Calculated properties

Sn3GeSi2N8 (space group Pm) (ε_biax = +1.5% in the (100) plane) was studied in SevenNet-l3i5+D3(BJ) (machine-learned potential), where its average volume per atom equals 14 A^3/atom. Within DFT-PBEsol, the sodium hafnium molybdenum oxide Na2HfMoO6 (space group R3) is found to have an average volume per atom of 12 A^3/atom. As measured, TiRu (Pm-3m) has a volume of 14.47 Å³/atom (diffraction). Within DFT-PBE, B2 TiRu (space group Pm-3m) is found to have an average volume per atom of 15 A^3/atom. Experiment gives ZrRh3 (Pm-3m) a volume of 14.68 Å³/atom (diffraction). L12 ZrRh3 was studied in PW91, where its average volume per atom equals 16 A^3/atom. Measurements on unstrained HgS (P3221) find a volume of 23.55 Å³/atom (diffraction). Within PBE+D3(BJ), alpha-mercury(II) sulfide (ε_biax = -2% in the (0001) plane) is found to have an average volume per atom of 23 A^3/atom. Measurements on Au (Fm-3m) find a volume of 16.88 Å³/atom (293 K, diffraction). Au (space group Im-3m) was studied in DFT-PBEsol, where its average volume per atom equals 17 A^3/atom. Within MACE-MPA-0 (machine-learned potential), the Ti-Mo-Co compound TiMoCo6 (space group P-6m2) is found to have an average volume per atom of 12 A^3/atom. ordered CdSe0.75Te0.25 (space group P3m1) was studied in PET-OMAD-S (machine-learned potential), where its average volume per atom equals 30 A^3/atom. the Ti-W compound Ti3W4 (space group Fmmm) (under uniaxial strain of -0.8% in the [001] direction) was studied in EAM (force field), where its average volume per atom equals 17 A^3/atom. Experiment gives SnSe2 (P-3m1) a volume of 25.73 Å³/atom (diffraction). 1T-stannic selenide (space group P-3m1) was studied in PBE+D3(BJ), where its average volume per atom equals 26 A^3/atom. Within SevenNet-0 (machine-learned potential), AgLuO2 (space group I41/amd) is found to have an average volume per atom of 14 A^3/atom. TlAsGe2N4 (space group I-4) was studied in PET-MAD-S 1.6 (machine-learned potential), where its average volume per atom equals 14 A^3/atom. Within DFT-PBE, ordered Ge0.625Si0.375 (space group P3m1) is found to have an average volume per atom of 23 A^3/atom. Within DFT (LDA), aluminium diboride (space group P6/mmm) is found to have an average volume per atom of 8 A^3/atom. In the lab, Y5Bi3 (Pnma) shows a volume of 28.87 Å³/atom (diffraction). Within DFT-PBEsol, the Y-Bi compound Y5Bi3 (space group P6_3/mcm) is found to have an average volume per atom of 28 A^3/atom. Within DFT-r2SCAN, the Pd-Au-Sn compound PdAuSn8 (space group C222) (ε_biax = -1.5% in the (100) plane) is found to have an average volume per atom of 25 A^3/atom. Experiment gives SrZnO2 (Pnma) a volume of 13.90 Å³/atom (diffraction). strontium zincate (space group Pnma) was studied in rigid-ion Morse (force field), where its average volume per atom equals 14 A^3/atom. Within PET-MAD-S 1.6 (machine-learned potential), HfP2S6 (space group Fdd2) is found to have an average volume per atom of 28 A^3/atom. Within rigid-ion Morse (force field), ordered Ge0.5Si0.5O2 (space group P2_1/c) (under uniaxial strain of -0.5% in the [100] direction) is found to have an average volume per atom of 9 A^3/atom. Within DFT-PBE, Ta3Nb (space group Fm-3m) is found to have an average volume per atom of 18 A^3/atom. Cd6S5Se (space group P3m1) (+1.6% biaxial strain in the (10-10) plane) was studied in AM05, where its average volume per atom equals 26 A^3/atom. Within MACE-MPA-0+D3(BJ) (machine-learned potential), In5PAs2Sb2 (space group Imm2) (ε_biax = +1.5% in the (001) plane) is found to have an average volume per atom of 30 A^3/atom. Na2CoGaO4 (space group C2/m) (+2.4% uniaxial strain along [010]) was studied in DFT-r2SCAN, where its average volume per atom equals 10 A^3/atom. ordered Ga0.5Al0.5Sb (space group P3m1) was studied in DFT (LDA), where its average volume per atom equals 28 A^3/atom.